Computed values

r²SCAN gives α-SnWO4 a bulk modulus B0 of 82 GPa. In the lab, SnWO4 (Pnna) shows a bulk modulus of 73.6 GPa (synchrotron powder XRD in a diamond-anvil cell).

r²SCAN predicts that monoclinic Si5C2N4(111) (Cm) (remark: may be polar) has a surface energy σ of 2.99 J/m^2.

GGA-PBEsol gives monoclinic LiHoMgWN4 (Pc) a maximum longitudinal piezoelectric stress coefficient of 2.45 C m⁻², a largest d33 over all crystal orientations of 46.3 pC/N, a maximum longitudinal piezoelectric voltage coefficient of 185.4 mV m/N, a maximum shear piezoelectric coefficient of 60.4 pC/N, a hydrostatic charge constant (dh) of 15.0 pC/N and a maximum electromechanical coupling coefficient k_t² of 28.5 %.

r²SCAN gives monoclinic Cu2In2Se3S (C2) a cell volume per atom of 23.6 Å³/atom.

r2SCAN+rVV10 gives monoclinic AgVS2 (Cm) a calculated minimum direct band gap of 0.54 eV.

phonons alone in PBEsol, at 300 K gives orthorhombic MgCu2Ge (Cmcm) an electron mean free path at 300 K of 11.1 nm.

r²SCAN predicts that NaAu2Tl (Cmcm) has a net spin moment of 0.00 Bohr magnetons per atom.

r2SCAN+rVV10 predicts that tetragonal Ba2Sr4Au3Bi3 (I4/mmm) has a cell volume per atom of 32.4 Å³/atom.